We ran revTPSS on zero-dimensional perovskite tetracesium lead hexabromide (space group R-3c, rhombohedral) and found that its lattice constant a is 13.939 Å and its lattice constant c is 17.480 Å. When it is measured, a = 13.73, c = 17.32 Å (trigonal, hexagonal setting, powder X-ray diffraction). We ran BEEF-vdW on Ta4AlC3 (space group P63/mmc) and found that its lattice constant a is 3.099 Å and its lattice constant c is 24.718 Å. In the lab, it shows a = 3.09, c = 23.7 Å (β). We ran HSEsol on Sr2CuO2Br2 (space group I4/mmm) and found that its lattice constant a is 3.938 Å and its lattice constant c is 17.615 Å. In the lab, it shows a = 3.991, c = 17.136 Å (diffraction). We ran SCAN on pyrite-type osmium(IV) sulfide and found that its lattice constant a is 5.616 Å. Measurements on OsS2 (Pa-3) find a = 5.64 Å (C2 pyrite). We ran r2SCAN0 on alpha-AgGaO2 (space group R-3m) and found that its lattice constant a is 2.968 Å and its lattice constant c is 18.495 Å. As measured, it has a = 2.989, c = 18.523 Å (3-layer polytype, powder XRD). When HoB2 (space group P6/mmm) is calculated with MS2, the lattice constant a is 3.245 Å and the lattice constant c is 3.823 Å. Experimentally, it has a = 3.281 Å (AlB2 type). When CeNaP2Se6 (space group P21/c, monoclinic) is calculated with r2SCAN+D3, the lattice constant a is 12.086 Å, the lattice constant b is 7.673 Å, the lattice constant c is 11.670 Å and the cell angle β is 111.79 degrees. When Se5Th2 (space group Pbcn, orthorhombic) is calculated with revPBE, the lattice constant a is 8.063 Å, the lattice constant b is 10.827 Å and the lattice constant c is 8.070 Å. Experimentally, Se5Th2 (Pbcn) has a = 7.922, b = 10.716, c = 7.938 Å (diffraction, on the paper's own axes). When indium monobromide (space group Cmcm, orthorhombic) is calculated with r2SCAN0, the lattice constant a is 4.546 Å, the lattice constant b is 12.559 Å and the lattice constant c is 4.640 Å. Experimentally, it has a = 4.46, b = 12.39, c = 4.73 Å (diffraction, on the paper's own axes). When niobium(V) bromide (space group P-1, triclinic) is calculated with revTPSS (remark: it relaxed far from the starting structure), the lattice constant a is 8.039 Å, the lattice constant b is 8.571 Å, the lattice constant c is 10.913 Å, the cell angle α is 111.32 degrees, the cell angle β is 90.54 degrees and the cell angle γ is 116.35 degrees. We ran MS2 on neodymium(III) phosphate (space group P21/c, monoclinic) and found that its lattice constant a is 6.367 Å, its lattice constant b is 6.965 Å, its lattice constant c is 8.113 Å and its cell angle β is 125.90 degrees. Measurements on NdPO4 (P21/c) find b = 6.95 Å (diffraction, on the paper's own axes). When monoclinic MoO2 (space group P21/c) is calculated with PBEsol, the lattice constant a is 5.528 Å, the lattice constant b is 4.856 Å, the lattice constant c is 5.615 Å and the cell angle β is 120.33 degrees. As measured, it has a = 4.86, c = 2.79 Å (distorted rutile, rutile-type subcell of distorted form, on the paper's own axes). When Cs2Hg3S4 (space group Ibam, orthorhombic) is calculated with RPBE, the lattice constant a is 6.580 Å, the lattice constant b is 12.723 Å and the lattice constant c is 15.076 Å. As measured, Cs2Hg3S4 (Ibam) has a = 6.278, b = 11.601, c = 14.431 Å (293 K, diffraction, on the paper's own axes). When CsGdCdSe3 (space group Cmcm) is calculated with BLYP, the lattice constant a is 4.444 Å, the lattice constant b is 16.804 Å and the lattice constant c is 11.585 Å. Measurements on CsGdCdSe3 (Cmcm) find a = 4.278, b = 15.832, c = 11.155 Å (153 K, diffraction, on the paper's own axes). We ran PBE+U on alpha-manganic oxide (space group Pbca, orthorhombic) and found that its lattice constant a is 9.622 Å, its lattice constant b is 9.629 Å and its lattice constant c is 9.590 Å. In the lab, Mn2O3 (Pbca) shows a = 9.408, b = 9.449, c = 9.374 Å (2 K, neutron powder diffraction, on the paper's own axes). We ran r2SCAN+D4 on CsCl-type HfRh and found that its lattice constant a is 3.247 Å. When it is measured, a = 3.227 Å (CsCl type, X-ray diffraction). We ran PBE0 on lithium perchlorate (space group Pnma, orthorhombic) and found that its lattice constant a is 8.670 Å, its lattice constant b is 6.936 Å and its lattice constant c is 4.890 Å. In the lab, it shows a = 8.645, b = 6.851, c = 4.825 Å (173 K, diffraction, on the paper's own axes). We ran BEEF-vdW on orthorhombic osmium diboride and found that its lattice constant a is 2.887 Å, its lattice constant b is 4.697 Å and its lattice constant c is 4.098 Å. When OsB2 (Pmmn) is measured, a = 4.684, b = 2.871, c = 4.075 Å (on the paper's own axes). When AuGeY (space group P63mc, hexagonal) is calculated with RPBE, the lattice constant a is 4.504 Å and the lattice constant c is 7.447 Å. In the lab, it shows a = 4.41, c = 7.309 Å (diffraction). When CuY (space group Pm-3m, cubic) is calculated with revTPSS, the lattice constant a is 3.439 Å. Measurements on it find a = 3.476 Å. When B2 RuAl (space group Pm-3m) is calculated with B3LYP, the lattice constant a is 3.002 Å. Measurements on it find a = 2.992 Å (diffraction). We ran LAK on dimercury difluoride (space group I4/mmm, tetragonal) and found that its lattice constant a is 3.728 Å and its lattice constant c is 11.098 Å. In experiments on HgF (I4/mmm), a = 3.673, c = 10.884 Å. We ran r2SCAN on Cr3Si-type triniobium aluminide and found that its lattice constant a is 5.184 Å. Experiment gives it a = 5.19 Å (powder). We ran HSE06 on half-Heusler yttrium platinum antimonide and found that its lattice constant a is 6.563 Å. As measured, it has a = 6.516 Å (diffraction). When scheelite-type lead tungsten oxide (space group I41/a, tetragonal) is calculated with optB88-vdW, the lattice constant a is 5.502 Å and the lattice constant c is 12.121 Å. As measured, PbWO4 (I41/a) has a = 5.45, c = 12.03 Å (H0_4). When W (space group Im-3m) is calculated with HSEsol, the lattice constant a is 3.146 Å. In the lab, W (Im-3m) shows a = 3.165 Å (bcc, 298 K). When BaCuDy2O5 (space group Pnma, orthorhombic) is calculated with r2SCAN+D3, the lattice constant a is 12.108 Å, the lattice constant b is 5.637 Å and the lattice constant c is 7.102 Å. Experimentally, it has a = 12.248, b = 5.66, c = 7.173 Å (diffraction, on the paper's own axes). We ran revPBE+D3 on CsCl-type LuPd (space group Pm-3m, cubic) and found that its lattice constant a is 3.385 Å. In experiments on it, a = 3.422 Å (diffraction). When Rh (space group Fm-3m) is calculated with MS2, the lattice constant a is 3.784 Å. Experiment gives Rh (Fm-3m) a = 3.804 Å (cF4). We ran MS2 on zinc-blende aluminium arsenide and found that its lattice constant a is 5.664 Å. Experimentally, it has a = 5.66 Å (cubic, single crystal, 300 K). When CsCuS6 (space group P-1, triclinic) is calculated with PBE, the lattice constant a is 7.622 Å, the lattice constant b is 11.432 Å, the lattice constant c is 11.401 Å, the cell angle α is 74.86 degrees, the cell angle β is 83.24 degrees and the cell angle γ is 77.32 degrees. We ran B3LYP on elemental erbium (space group P63/mmc, hexagonal) and found that its lattice constant a is 3.607 Å and its lattice constant c is 5.654 Å. Experiment gives it a = 3.559, c = 5.585 Å (hcp, 297 K).